DFT results

| compound | symmetry | system | theory | remark | result | measured |
|---|---|---|---|---|---|---|
| Sc3InB | Pm-3m | on the lattice of Sc3InN | rev-vdW-DF2 | - | density of states within about 0.2 eV of the Fermi energy 0.927 states/eV per atom | - |
| tantalum hafnium carbide (TaHfC$_{2}$) | P-3m1, #164 | - | PBEsol | - | density of states within about 0.2 eV of the Fermi energy 0.291 states/eV per atom; ⟨v$_{F}$⟩ 5.930 10⁵ m/s; Voigt–Reuss–Hill shear modulus 170.0 GPa; E$_{VRH}$ 420.6 GPa; C11 505.1 GPa; C12 129.7 GPa | TaHfC2 (alloy, Fm-3m): Young's modulus = 523.8 GPa |
| SnGe | F-43m | -1.6% biaxial strain in the (001) plane | r²SCAN+D3(BJ) | - | average volume per atom 27.8 Å³ per atom | - |
| half-Heusler ScPdSb | F-43m | at 1.5 GPa | LDA | - | average volume per atom 19.9 Å³ per atom | - |
| Ag-Pd compound Ag$_{3}$Pd | Pm-3m, #221 | - | PBEsol | - | polycrystalline longitudinal sound velocity 4.136 km s⁻¹; S-wave velocity of the polycrystalline material 1.893 km s⁻¹; θ$_{D}$ from elastic constants 251.9 K | - |
| tungsten vanadium carbide (WVC$_{2}$) | R3m, #160 | - | MACE-MPA-0 (machine-learned potential) | - | Voigt–Reuss–Hill shear modulus 31.34 GPa; E$_{VRH}$ 89.26 GPa; C11 226.8 GPa; C12 162.6 GPa; C13 179.7 GPa; C33 286.8 GPa | - |
| SiGe$_{3}$O$_{8}$ | Immm, #71 | - | PBEsol | - | Voigt–Reuss–Hill shear modulus 146.9 GPa; E$_{VRH}$ 367.2 GPa; maximum phonon frequency at Γ (simulation cell) 847.4 cm⁻¹; alloy formation enthalpy from the P42/mnm parent compounds GeO$_{2}$ and SiO$_{2}$ 16.41 meV/atom; Poisson's ratio (Hill) 0.250; polycrystalline longitudinal sound velocity 8.764 km s⁻¹ | - |
| cesium nickel fluoride (Cs$_{2}$NiF$_{6}$) | Fm-3m, #225 | - | PBEsol | - | Voigt–Reuss–Hill shear modulus 7.38 GPa; E$_{VRH}$ 19.53 GPa; C11 28.27 GPa; C12 13.37 GPa; C44 7.34 GPa | - |
| titanium selenide (TiSe$_{2}$) | I4$_{1}$/amd, #141 | - | GFN1-xTB (tight binding) | doubtful: it relaxed to a cell whose proportions differ from the given one's by over 8% | average volume per atom 22.9 Å³ per atom | TiSe2 (P-3m1): volume = 21.60 Å³/atom (diffraction) |
| LiF | Fm-3m | - | PBEsol | - | average lattice thermal conductivity at 300 K 13.46 W m⁻¹ K⁻¹; mean κ$_{lat}$ of the monoisotopic crystal at T = 300 K 13.55 W m⁻¹ K⁻¹ | thermal conductivity = 0.113 W/(cm K) (single crystal, at 273 or 293 K) |
| lutetium palladium silicide (LuPd$_{2}$Si$_{2}$) | I4/mmm, #139 | - | PET-OMAD-S (machine-learned potential) | - | bulk modulus B$_{0}$ 134 GPa | - |
| Ti2MoCN2 | P3m1 | - | r2SCAN | - | density of states within about 0.2 eV of the Fermi energy 0.452 states/eV per atom | - |
| Hf-Ti compound Hf$_{3}$Ti | Pm-3m, #221 | - | RPBE | - | bulk modulus B$_{0}$ 106 GPa | - |
| beryllium zinc sulfide (BeZnS$_{2}$) | P-4m2, #115 | -2.4% [100] uniaxial strain | LDA | - | m$_{e}$* 0.39 m_0 | - |
| vanadium ruthenium silicide (VRuSi) | F-43m, #216 | - | PBEsol | - | lattice constant a 5.659 angstrom; volumetric mass density 6.600 g/cc; mean NN distance 2.450 angstrom | - |
| Sc-Cu compound ScCu$_{2}$ | I4/mmm, #139 | - | PBEsol | - | bulk modulus B$_{0}$ 116 GPa | - |
| L12 Ag$_{3}$In | - | -0.5% equibiaxial strain in (001) | PBEsol | - | ρλ along the c-axis 9.250 10⁻¹⁶ Ω m² | - |
| AlBPSb | P3m1, #156 | at 6 GPa | PBEsol+D3(BJ) | doubtful | m$_{e}$* 0.26 m_0 | - |
| MoRu2Al | Fm-3m | - | LDA | - | calculated band-gap energy 0.00 eV | - |
| Hf$_{2}$ZrC$_{2}$N | P-3m1, #164 | - | PET-OMAD-S (machine-learned potential) | - | E$_{form}$ -1.37 eV per atom | - |
| zinc-blende AlAs | F-43m | - | WC | - | calculated smallest direct gap 1.883 eV | smallest direct gap = 3.0 eV (approximate) |
| Ga2AlN3 | P3m1 | - | PBEsol | - | orientationally averaged effective hole mass (harmonic average) 0.457 m_0; Voigt–Reuss–Hill shear modulus 109.2 GPa; E$_{VRH}$ 275.7 GPa; C11 374.3 GPa; C12 119.6 GPa | - |
| Al$_{2}$CGe | P6$_{3}$/mmc, #194 | - | AM05 | - | E$_{form}$ -0.02 eV per atom | - |
| Al$_{3}$NAs$_{2}$ | I-4m2, #119 | - | r2SCAN | - | calculated smallest direct gap 0.698 eV | - |